Computed values

When Fe$_{3}$Sn (space group Pm$\bar{3}$m) is calculated with DFT-LDA, the net moment is 1.62 μB per atom. Measurements on Fe3Sn (P63/mmc) find a saturation moment per atom of 1.7 μB (single crystal, 2 K, SQUID magnetometry).
When a neutral Sc vacancy in MgScRh4 (space group F-43m) (24-atom cell) is calculated with r2SCAN meta-GGA, the density of states within about 0.4 eV of the Fermi level is 0.863 states/eV per atom.
We ran DFT (PBEsol) on a (11$\bar{2}$0)-oriented surface of BaNi$_{2}$Si (space group R$\bar{3}$m) (12.0 Å film) and found that its density of states within about 0.2 eV of the Fermi level is 0.641 states/eV per atom.
We ran DFT-LDA on the (110) surface of Ti3PN (space group Cmcm) (6.0 Å film) and found that its work function is 3.48 eV.
When a (100)-oriented surface of ordered GaP$_{0.2}$Sb$_{0.8}$ (space group Imm2) (8.5 Å film) is calculated with MGGAC, the electron affinity is 4.04 eV.
When MoNNb (space group P4/nmm) is calculated with r2SCAN+SOC (remark: doubtful: it includes the strain energy of another functional's geometry), the energy of formation is -0.90 eV per atom.
We ran r2SCAN meta-GGA on Cu substituting for Zn in YIrZn (space group P31m) (1 in 9) and found that its lattice constant a is 7.039 Å, its lattice constant c is 3.943 Å, its mean distance from the doped site to its 12 nearest neighbours is 2.960 Å and its change in volume per atom is -0.443 %.
When the neutral Hf vacancy in HfS$_{2}$Se$_{2}$Zr (space group P2$_{1}$/m) (24-atom cell, from the pure elements) is calculated with LAK (remark: doubtful: it includes the strain energy of another functional's geometry), the defect formation energy is 6.38 eV.
When Ge2C3 (space group Cm) is calculated with r2SCAN meta-GGA, the density is 5.612 g/cm³, the mean distance to the nearest neighbour is 1.743 Å, the lattice constant a is 10.39 Å, the lattice constant b is 3.101 Å, the lattice constant c is 7.615 Å and the β of the conventional cell is 119.0 °.
We ran DFT (PBEsol) on the (11-20) surface of Zr4CuC2N (space group R-3m) (6.6 Å film) and found that its work function is 3.08 eV.
We ran HSE06 hybrid DFT on a (010)-oriented surface of AlCuSeTe (space group Cc) (16.3 Å film) and found that its electron affinity is 3.67 eV.
When a (11$\bar{2}$0)-oriented surface of CdMg$_{2}$Te$_{4}$Zn (space group R3m) (4.5 Å film) is calculated with HISS, the computed band gap is 3.58 eV.
When the neutral O vacancy (2-fold site) in pyrochlore mercury pyroantimonate (44-atom cell, from the pure elements) is calculated with DFT-LDA (remark: doubtful: it includes the strain energy of another functional's geometry), the defect formation energy is 3.54 eV.
We ran DFT (PBEsol) on AuCa$_{2}$Ga (space group Amm2) and found that its lowest optical phonon at the zone centre (negative if imaginary) is 85.70 cm⁻¹.
When the (10-10) surface of Ti3Co2Cu (space group P-3m1) (10.9 Å film) is calculated with DFT (PBEsol), the work function is 3.89 eV.
When the neutral H vacancy in H$_{2}$I$_{2}$O$_{3}$Pb$_{3}$ (space group P$\bar{1}$) (40-atom cell) is calculated with r2SCAN meta-GGA, the mean outward shift of the defect site's first shell of neighbours is 0.252 Å and the largest shift of a host atom is 0.376 Å.
We ran HSE06 hybrid DFT on a (010)-oriented surface of Sb$_{6}$Y$_{5}$Zr (space group C2/m) (6.4 Å film) and found that its density of states within about 0.2 eV of the Fermi level is 0.478 states/eV per atom.
We ran DFT (PBEsol) on a (0001)-oriented surface of AgPt$_{2}$Te$_{3}$ (space group P$\bar{3}$m1) (10.3 Å film) (remark: doubtful) and found that its work function is 4.71 eV.
We ran DFT (PBEsol) on the neutral Sn vacancy (4-fold site) in Rh$_{4}$SbSn$_{3}$Sr$_{2}$ (space group P$\bar{4}$m2) (30-atom cell, from the pure elements) and found that its defect formation energy is 2.04 eV.
We ran DFT-LDA on a nanosheet of ordered PtS$_{1.5}$Se$_{0.5}$ (space group P2$_{1}$/m) (1 layer) and found that its electron affinity is 4.82 eV.
We ran WC on Al$_{2}$Co$_{2}$RhRuTa$_{2}$ (space group P$\bar{4}$m2) and found that its density of states within about 0.4 eV of the Fermi level is 0.694 states/eV per atom, its spin polarisation near the Fermi level is 16.31 % and its largest spin moment on one atom is 0.828 μB.
We ran DFT-LDA on Sc$_{7}$Se$_{12}$Te$_{2}$Y$_{7}$ (space group R3) (far pair) and found that its density of states within about 0.4 eV of the Fermi level is 0.601 states/eV per atom.
We ran PET-OMat-S (machine-learned potential) on NbPd$_{4}$Pt (space group Cmmm) and found that its lowest optical phonon at the zone centre (negative if imaginary) is 97.40 cm⁻¹.
When the neutral Pd vacancy (8-fold site) in Pd$_{7}$Sb$_{2}$Sn (space group I4/mmm) (30-atom cell) is calculated with r2SCAN meta-GGA, the mean outward shift of the defect site's first shell of neighbours is -0.030 Å and the largest shift of a host atom is 0.060 Å.